Computed values

AlB2 [P6/mmm, No. 191] by GGA-PBEsol → unit-cell edge length a 2.998 Å, c-axis length 3.268 Å, theoretical density 3.173 g/cm^3, mean nearest-neighbor separation 1.947 Å, Al–neighbour distance averaged over the 12 closest atoms 2.380 Å; vs experiment: a = 3.005 Å (hexagonal), density 3.2 g/cm³ (specific gravity)
cubic diamond (C), [001] axis strained uniaxially by +0.8% by PBE+D2 → atomic volume 6 Å^3/atom; vs experiment: unstrained C (Fd-3m): volume 5.67 Å³/atom (293 K, diffraction)